Simulation summary

At the MACE-MPA-0+D3(BJ) (machine-learned potential) level, HgPtCl6 in C2/m shows a volume per atom of 25.0 Å^3/atom.

According to BLYP, Ta2RhAu in P4/mmm has a volume per atom of 17.4 Å^3/atom.

At the vdW-DF3-opt1 level, Ag5SnSb in P4/mmm shows a volume per atom of 20.3 Å^3/atom.

As measured, AgAlSe2 (I-42d) has a volume of 23.83 Å³/atom (diffraction). According to HSE06, AgAlSe2 in P-4m2 has a volume per atom of 24.8 Å^3/atom.

At the optB88-vdW level, CaIn2Sn2 in P-3m1 shows a volume per atom of 30.1 Å^3/atom.

When LaCo2Si2 (I4/mmm) is measured, the volume is 16.27 Å³/atom (diffraction). At the r2SCAN+rVV10 level, LaCo2Si2 in Fmmm shows a volume per atom of 15.9 Å^3/atom.

At the r2SCAN+rVV10+SOC level, Zr3Si4C7 in R3m shows a volume per atom of 12.8 Å^3/atom.

According to MACE-MPA-0 (machine-learned potential), BaAgO2 in Cmcm has a volume per atom of 18.9 Å^3/atom.

Experimentally, unstrained Mg2Si (Fm-3m) has a volume of 21.22 Å³/atom (diffraction). According to r²SCAN, Mg2Si in Fm-3m (+1% uniaxial strain along [111]) has a volume per atom of 21.3 Å^3/atom.

At the PET-MAD-S 1.6 (machine-learned potential) level, Hf2SnGeO8 in Cmmm shows a volume per atom of 11.6 Å^3/atom.

According to LDA, HfTa3CN3 in Pm-3m has a volume per atom of 10.6 Å^3/atom.

In experiments on PbI2 (P3m1), the volume is 41.84 Å³/atom (diffraction). According to r2SCAN+rVV10, 6H-PbI2 in P3m1 has a volume per atom of 42.4 Å^3/atom.

According to AM05, HgSnBiSb in I212121 has a volume per atom of 36.4 Å^3/atom.

Experimentally, CdSe (P63mc) has a volume of 28.05 Å³/atom (diffraction). According to r²SCAN, CdSe in R3m has a volume per atom of 28.9 Å^3/atom.

According to HSE06, ordered Si0.5Ge0.1Sn0.4 in I-4m2 (under an applied pressure of 8 GPa) has a volume per atom of 23.6 Å^3/atom.

At the r2SCAN+SOC level, Y4Ir2AgAuC2 in I4/mmm shows a volume per atom of 19.3 Å^3/atom.

According to HSE06, TiVGe in P4/nmm has a volume per atom of 14.8 Å^3/atom.

At the PBEsol level, InGa2N2As in Imm2 (-0.75% biaxial strain in the (001) plane) shows a volume per atom of 15.8 Å^3/atom.

At the r²SCAN level, Cs6Te2SeS in P3 shows a volume per atom of 47.8 Å^3/atom.

According to MS0, Ca2Cu2SiGe in P-6m2 has a volume per atom of 20.6 Å^3/atom.

According to PET-OMat-S (machine-learned potential), LaO2 in I41/amd has a volume per atom of 21.4 Å^3/atom.

According to PBEsol, LaAlSe2 in Pm has a volume per atom of 23.8 Å^3/atom.

According to PBEsol, Ca2Pd2Ag in C2/m has a volume per atom of 21.2 Å^3/atom.

At the TM level, RbCsPtC2 in P3m1 shows a volume per atom of 27.2 Å^3/atom.